First-principles data

Formula; Space group; Case; Functional; Remark; Result; experimental value
fcc copper; -; -; DFT-PBEsol; -; volume 11 Å^3/atom; volume = 11.81 Å³/atom (diffraction)
NaSnP; P63mc, hexagonal; -; BLYP; -; theoretical band gap 0.5 eV; band gap = 0.95 eV (powder, diffuse reflectance)
In2ScLaO6; P-6m2, hexagonal; -; DFT-PBE; -; volume 15 Å^3/atom; -
CsCl-type LiHg; Pm-3m; -0.75% uniaxial strain along [110]; DFT-PBEsol; -; "crystal density 9.837 g/cm3; mean nearest-neighbor separation 2.832 angstrom; min. Li–1NN distance 2.832 angstrom; longest Li–X distance (X = first-shell neighbor) 2.836 angstrom; average strain perpendicular to the loading direction 0.321 %"; -
KSc2AgO4; C2/m, monoclinic; +3% uniaxial strain along [100], other dimensions held; DFT-PBEsol; -; "E(ε) − E(0) 4.250 meV/atom; stress along the uniaxial loading direction (positive for tension) 3.575 GPa"; -
PbF2; P41212; -; DFT (LDA); -; theoretical band gap 4.0 eV; PbF2 (Fm-3m): band gap = 5.84 eV (298 K, reflectance)
CaCNP; R3m, rhombohedral; -; MACE-MPA-0 (machine-learned potential); -; elastic stiffness coefficient c44 2.07 GPa; -
ordered Cd0.5Hg0.5Se0.5Te0.5; Pmm2, orthorhombic; -; PW91; -; E_f -0.4 eV per atom; -
AlBNAs; P-6m2, hexagonal; at 0.5 GPa; PBE+D4; -; volume 16 Å^3/atom; -
CoAg3; Pmm2, orthorhombic; +1.5% uniaxial strain along [100]; PET-OMat-S (machine-learned potential); -; volume 16 Å^3/atom; -
IGZO; R3m, rhombohedral; -1% uniaxial strain along [11-20]; AM05; -; "E(ε) − E(0) 0.533 meV/atom; stress along the uniaxial loading direction (positive for tension) -1.438 GPa"; -
TiTaO4; I-4m2, tetragonal; -; MACE-MPA-0 (machine-learned potential); -; bulk elastic modulus 124 GPa; -
alpha-stannous oxide; P4/nmm, tetragonal; -; SevenNet-l3i5 (machine-learned potential); doubtful: it includes the strain energy of another functional's geometry; E_f -1.3 eV per atom; formation enthalpy = -285.8 kJ/mol, or -1.481 eV/atom (298 K, Barin thermochemical tables)
Cu2Te; Imm2; -; revPBE+D3; -; theoretical band gap 0.0 eV; Cu2Te (phase not stated): optical gap = 1.04 eV (approximate value, optical)
Zr2Cd; I4/mmm, tetragonal; -; DFT-PBE; -; volume 22 Å^3/atom; -
sodium bismuth sulfide; R-3m, rhombohedral; -; DFT-PBE; -; volume 24 Å^3/atom; -
TiMoAl6; P4/mmm, tetragonal; -; DFT-PBE; -; E_f -0.4 eV per atom; -
TiTaNbC3; P-3m1, trigonal; P-3m1 order with 33% unlike pairs; revTPSS; -; theoretical band gap 0.0 eV; -
Si7Ge4Sn3; Cm, monoclinic; -; GFN1-xTB (tight binding); without LO-TO splitting; highest-frequency Γ mode without LO–TO splitting 467 cm^-1; -
K4Fe2O5; P21/c; -; PBE+U; -; E_f -1.7 eV per atom; -
BaSrHf2O6; P4/mmm; -; DFT-PBE; -; bulk elastic modulus 157 GPa; -
ordered Sb2S1.5Te1.5; C2/m, monoclinic; at 2 GPa; PBE+D3(BJ); -; volume 27 Å^3/atom; -
Na3SbSeS3; R3m, rhombohedral; -2.25% biaxial strain in the (0001) plane, other dimensions held; DFT (r2SCAN); -; "mean nearest-neighbor separation 2.567 angstrom; min. S–1NN distance 2.335 angstrom; longest S–X distance (X = first-shell neighbor) 2.335 angstrom"; -
Rb4Pd3Ni3S8; C2, monoclinic; -; SevenNet-0 (machine-learned potential); -; "shear modulus (VRH average) 6.41 GPa; modulus of elasticity (Hill average) 17.44 GPa; polycrystalline Poisson's ratio ν (Hill average) 0.361; longitudinal sound velocity vl (polycrystalline) 2.694 km/s; vt (polycrystal) 1.256 km/s; Debye temperature (elastic) 144.3 K"; -
ordered Hg0.5Zn0.5S0.875Se0.125; P3m1, trigonal; -3% uniaxial strain along [0001]; hybrid DFT (HSE06); -; theoretical minimum vertical band gap 1.173 eV; -
HfNbTi2O8; Pmmm, orthorhombic; -1.2% biaxial strain in the (001) plane; DFT (r2SCAN); -; volume 11 Å^3/atom; -
ordered Ga0.25Al0.75N; P3m1, trigonal; -; DFT (LDA); -; theoretical minimum vertical band gap 3.229 eV; Ga0.25Al0.75N (alloy, wurtzite, P63mc): band gap = 5.25 eV (film, 300 K, deep-UV photoluminescence)
CoCuIn3; P3m1, trigonal; -; DFT-PBE; -; "elastic stiffness coefficient c33 182.5 GPa; elastic stiffness coefficient c44 44.06 GPa; polycrystalline Poisson's ratio ν (Hill average) 0.292; longitudinal sound velocity vl (polycrystalline) 4.170 km/s; vt (polycrystal) 2.259 km/s; Debye temperature (elastic) 281.2 K"; -
BiAlPAs; Cc; -; PET-OMat-S (machine-learned potential); -; min. optical phonon freq. at Γ (imag. as negative) 53.96 cm^-1; -
RuRh; P2/m, monoclinic; +2.25% biaxial strain in the (010) plane; PET-OMAD-S (machine-learned potential); -; "E(ε) − E(0) 24.51 meV/atom; average in-plane normal stress (+ tensile, − compressive) 12.58 GPa"; -
YMnWO6; C2/c, monoclinic; -; DFT (r2SCAN); -; maximum atom-resolved spin moment 3.720 μ_B; -
4H-zinc sulphide; -; +3.6% biaxial strain in the (0001) plane, other dimensions held; SevenNet-0 (machine-learned potential); -; "E(ε) − E(0) 25.63 meV/atom; average in-plane normal stress (+ tensile, − compressive) 5.200 GPa"; -